First-principles data

1. ordered Hf$_{0.5}$Ti$_{0.5}$NbRu$_2$ (space group #123): DFT (PBE) net magnetization 0.00 μB per atom
2. Sc$_2$Nb$_3$Si$_4$ (space group #14): DFT (PBE) ΔH$_f$ -0.83 eV atom⁻¹
3. TlLuSe$_2$ (space group #166), compare: mixture: DFT (LDA) band gap calculated within the local density approximation 0.66 eV
4. NbI$_5$ (space group #2): hybrid DFT (HSE06) theoretical minimum direct energy gap 1.50 eV
5. TbPd4In3 (space group P4/mmm): DFT (PBE) (remark: 4f moments left out) net magnetization 0.00 μB per atom
6. LiMn$_2$ScO$_6$ (space group #146): r2SCAN+U ΔH$_f$ -2.48 eV atom⁻¹
7. CoMn$_2$F$_6$ (space group #162), element: Mn: r2SCAN+U+V average U value from linear response theory with r²SCAN 4.49 eV, mean linear-response V (metal–ligand, r2SCAN) 0.98 eV
8. Sc2BC2 (space group I4/mmm): r2SCAN+rVV10 theoretical energy band gap 0.00 eV
9. ZnNi$_4$O$_5$ (space group #160): r2SCAN+U net magnetization 0.00 μB per atom
10. AuInP$_2$ (space group #20): r2SCAN+rVV10 theoretical energy band gap 1.72 eV
11. LiFeF$_4$ (space group #18): r2SCAN+U ρ 3.54 g/cc, energy relative to competing phases 2 meV atom⁻¹
12. TlBiO$_2$Br (space group #123): r2SCAN+rVV10 rigidity modulus 22 GPa, E 59 GPa
13. Ta$_2$ReRu (space group #225): DFT (PBE) theoretical energy band gap 0.00 eV
14. ThCo2 (space group P6/mmm): DFT (r2SCAN) cell volume per atom 18.7 Å^3/atom
15. L12 ZrRh$_3$: DFT (PBE) cell volume per atom 15.5 Å^3/atom [lab value: volume 15.06 Å³/atom (diffraction)]
16. AlRuO$_4$ (space group #109): r2SCAN+rVV10 max. atomic moment 1.40 μB, net magnetization 0.00 T